Calculated properties

HSE run on Ca2LaCu (space group P4mm, No. 99), Au on the Cu site, 1-in-8 replacement finished: substitution energy = -1.47 eV
rev-vdW-DF2 run on HfTaSn2S8 (space group C2/m, No. 12), Sb on the Sn site, 1-in-4 replacement (remark: doubtful: it includes the strain energy of another functional's geometry) finished: substitution energy = 0.96 eV
PET-OMAD-S (machine-learned potential) run on CaPtGeSi2 (space group I4mm, No. 107), Pb on the Ge site, 1-in-9 replacement finished: substitution energy = 1.26 eV
MACE-MPA-0 (machine-learned potential) run on Fe2PtNi2 (space group P4mm, No. 99) finished: elastic constant C44 = 103.8 GPa, Poisson's ratio (Hill average) = 0.327
r²SCAN run on InZnVF6(11-20) slab (space group P312, No. 149), slab thickness = 8.0 Å finished: ionization energy = 5.45 eV
HSE run on Sn2Ge3SiN8 (space group R3m, No. 160), neutral Sn on the Ge site, 28-atom supercell, referenced to the pure elements (remark: doubtful: it includes the strain energy of another functional's geometry) finished: formation energy = 0.83 eV
HSE run on TiO2 (space group C2/c, No. 15) finished: theoretical band gap = 5.08 eV; vs experimental value: TiO2 (anatase, I41/amd): band gap 3.2 eV
BEEF-vdW run on Sr2SbSnAs (space group P-1), neutral Sr-on-Sb antisite, 30-atom cell finished: theoretical widest gap near the Fermi level = 0.270 eV, theoretical gap between filled and empty levels = 0.000 eV
HSE run on Sc4Au3In(11-20) slab (space group R-3m, No. 166), slab thickness = 4.8 Å finished: density of states within about 0.2 eV of the Fermi level = 0.759 states/eV per atom
HSE run on AgSeO3, neutral vacancy on the O sublattice (3-fold site) in a sheet, 20-atom supercell, referenced to the pure elements (remark: doubtful: it includes the strain energy of another functional's geometry) finished: formation energy = -1.52 eV
HSE run on BaAuGe (space group P6_3/mmc, No. 194), neutral vacancy on the Ge sublattice, 24-atom supercell, referenced to the pure elements (remark: doubtful: it includes the strain energy of another functional's geometry) finished: formation energy = 0.69 eV
HSE run on zircon ScVO4(110) slab, slab thickness = 7.2 Å finished: theoretical smallest direct gap = 4.032 eV; vs experimental value: bulk ScVO4 (I41/amd): optical gap 3.49 eV (77 K, lowest band of the luminescence excitation spectrum)